crystal  space group  system  expt.  functional  remark  result
Cr2 V1  Fd-3m  -  -  r2SCAN  -  density 7.000 g/cm³; mean distance to the nearest neighbour 2.486 Å; lattice constant a 6.649 Å; mean distance from V to its 16 nearest neighbours 2.787 Å
Al1 Na2 Te4 Ti1  P-3m1  SL with (m, n) = (1, 1)  -  LDA  -  density of states within about 0.4 eV of the Fermi level 0.434 states/eV per atom; spin polarisation near the Fermi level 43.42 %; largest spin moment on one atom 0.711 μB
A15 Nb3Si  Pm-3n  -  -  MACE-MPA-0 (machine-learned potential)  -  energy of formation -0.4 eV per atom
Li2 Rb1 Se2 Tl1  P4mm  -  -  r²SCAN-L  doubtful: it includes the strain energy of another functional's geometry  energy of formation -1.1 eV per atom
ordered Zr0.5Ti0.5Ge2  F222  SL with (m, n) = (1, 1)  -  PBEsol+DMFT  -  largest lasting moment of a d shell in the paramagnet 0.107 μB; largest instantaneous moment of a d shell 1.626 μB; mass enhancement of the quasiparticles 1.070
Se4 W1 Zr1  R3m  SL with (m, n) = (2, 2)  -  rVV10  -  volume 23 Å³ per atom
SnTe2  P63mc  -  -  optB86b-vdW  -  density of states within about 0.4 eV of the Fermi level 0.557 states/eV per atom
Mo2 Ni3 Pt3  R-3m  SL with (m, n) = (1, 1)  -  SCAN+rVV10  doubtful  largest spin moment on one atom 1.355 μB
As1 P1 Ru3  P-3m1  SL with (m, n) = (2, 2)  -  LDA  -  density of states within about 0.4 eV of the Fermi level 0.654 states/eV per atom
silicon disulfide (SiS2)  -  ultrathin sheet, double layer, interlayer rotation 180°, S–S eclipsed across the interface  -  rVV10  -  ionization potential 6.6 eV
Co1 Pt1 Ru1 V1  Pmmm  -  -  r2SCAN  -  energy of formation -0.3 eV per atom
C15 TiCo2  Fd-3m  -  volume 12.55 Å³/atom (diffraction)  PBEsol  -  volume 12 Å³ per atom